DFT results

| Compound | Space group | Case | Functional | Formation energy [eV atom⁻¹] | experiment |
|---|---|---|---|---|---|
| YWO$_{4}$Cl | C2/m, no. 12 | - | r2SCAN | -2.84 | - |
| BiV$_{2}$O$_{6}$ | C2/m, no. 12 | - | r2SCAN | -2.23 | - |
| TaZn$_{3}$ | Pm$\bar{3}$m, no. 221 | spin-paired calculation | r2SCAN | -0.11 | - |
| NaHfSe$_{2}$ | P$\bar{3}$m1, no. 164 | - | r2SCAN | -1.44 | - |
| AgCuF$_{3}$ | Imma, no. 74 | - | r2SCAN | -1.55 | - |
| LiEu$_{4}$InN$_{2}$ | P$\bar{6}$m2, no. 187 | - | r2SCAN | -0.74 | - |
| ScNiGa$_{5}$ | P4/mmm, no. 123 | - | r2SCAN | -0.47 | - |
| Lu$_{2}$NiSn | Fm$\bar{3}$m, no. 225 | - | r2SCAN | -0.43 | - |
| Ag2MnPdF6 | P4/mmm | - | r²SCAN+U | -1.70 | - |
| Na$_{2}$Fe$_{3}$Cl$_{8}$ | R3m, no. 160 | - | PBE | -1.08 | - |
| Ba$_{2}$CoUO$_{6}$ | Fm$\bar{3}$m, no. 225 | - | r²SCAN+U | -2.95 | - |
| TaNiSi | P$\bar{6}$2m, no. 189 | - | PBE | -0.60 | - |
| K$_{3}$NCl$_{6}$ | P3, no. 143 | - | r2SCAN | -1.33 | - |
| ordered Sc$_{0.5}$Al$_{0.5}$N | P3m1, no. 156 | - | HSE06 | -1.57 | - |
| Ag$_{2}$SnBr$_{2}$F$_{4}$ | I4/mmm, no. 139 | - | r²SCAN+rVV10 | -1.61 | - |
| cubic perovskite KNbO$_{3}$ | - | - | r2SCAN | -2.78 | KNbO3 (orthorhombic perovskite, Amm2): formation enthalpy -1336 kJ/mol (powder, 298 K, oxide melt solution calorimetry with thermochemical cycle) |